r2SCAN predicts that InHf6N4 (space group Cmcm, no. 63) has a mean atomic volume of 14.2 A^3/atom.
Measurements on NaNb3O8 (Pmmn) find a volume of 14.05 Å³/atom (diffraction). HSE06 gives NaNb3O8 (space group Pmmn, no. 59) a mean atomic volume of 14.3 A^3/atom.
r2SCAN predicts that HfZr2Sb (space group I-4, no. 82) has a mean atomic volume of 22.9 A^3/atom.
r²SCANh gives CsCu2VSe4 (space group Ama2) a mean atomic volume of 27.0 A^3/atom.
r2SCAN gives Ca2Mg12Pt7 (space group P-6, no. 174) a mean atomic volume of 19.4 A^3/atom.
r2SCAN predicts that La3CoZn (space group C2/m, no. 12) has a mean atomic volume of 26.7 A^3/atom.
r2SCAN gives HfMoNi6 (space group P-6m2, no. 187) a mean atomic volume of 12.1 A^3/atom.
r²SCAN+rVV10 gives Y2SnI2 (space group R-3m) a mean atomic volume of 35.0 A^3/atom.